First-principles data

Si4C3Ge in P3m1, at 3 GPa; rev-vdW-DF2; mean density of states in a window of roughly ±0.2 eV centred on E_F: 0.228 states/eV per atom
TiVWGe6 in P2, -1.2% uniaxial strain along [010]; r2SCAN; mean density of states in a window of roughly ±0.2 eV centred on E_F: 0.432 states/eV per atom
Mn3Fe3Ge2 in P-6m2, -3% uniaxial strain along [0001]; PBEsol; mean density of states in a window of roughly ±0.2 eV centred on E_F: 0.821 states/eV per atom; degree of spin polarisation around E_F: 12.95 %; largest local spin magnetic moment μ_spin: 1.705 Bohr magnetons; energy difference ΔE with respect to the unstrained lattice: 11.36 meV atom⁻¹; uniaxial stress σ (positive in tension): -10.70 GPa
Ti₂YScO₆ in P3m1, trigonal; PBEsol; mean density of states in a window of roughly ±0.2 eV centred on E_F: 0.449 states/eV per atom; degree of spin polarisation around E_F: 83.62 %; largest local spin magnetic moment μ_spin: 0.667 Bohr magnetons
IrNi₂CuAl₂ in P4̄m2, tetragonal, using the IrPt₂CuAl₂ cell parameters; revPBE (remark: doubtful); mean density of states in a window of roughly ±0.2 eV centred on E_F: 0.870 states/eV per atom
TiV₂WN₄ in Pmm2, orthorhombic, under biaxial strain of -1.6% in the (001) plane; WC; mean density of states in a window of roughly ±0.2 eV centred on E_F: 0.168 states/eV per atom
TaTi₃Si₃Ge in Pmm2, orthorhombic, +2.4% equibiaxial strain in (001), other strain components zero; AM05; mean density of states in a window of roughly ±0.2 eV centred on E_F: 0.630 states/eV per atom
WPI in P6̄m2, hexagonal, at 1 GPa; r²SCAN+rVV10; mean density of states in a window of roughly ±0.2 eV centred on E_F: 0.650 states/eV per atom
La2NiZnSb4 in P-4m2; PBEsol; mean density of states in a window of roughly ±0.2 eV centred on E_F: 0.326 states/eV per atom
Ti2SiGe in Immm; AM05; mean density of states in a window of roughly ±0.2 eV centred on E_F: 0.613 states/eV per atom; ⟨v_F⟩: 3.659 10⁵ m/s
Li4Au2GaPb in R3m, -3% biaxial strain in the (10-10) plane; PW91; mean density of states in a window of roughly ±0.2 eV centred on E_F: 0.286 states/eV per atom
WC-type NbN in P6̄m2, hexagonal; PBEsol; mean density of states in a window of roughly ±0.2 eV centred on E_F: 0.119 states/eV per atom; polarization-averaged intraband plasma energy: 1.671 eV; ħω_p,ab: 1.782 eV; directionally averaged resistivity–mean free path product: 56.19 10⁻¹⁶ Ω m²; product of resistivity and electron mean free path in the ab plane: 50.30 10⁻¹⁶ Ω m²; bulk resistivity × MFP, c direction: 73.38 10⁻¹⁶ Ω m² [observed: NbN (Fm-3m): plasma energy = 9.15 eV (film, Drude-Lorentz fit to a published dielectric function), plasma energy = 7.17 eV (film, 295 K, Drude-Lorentz fit to published optical spectra)]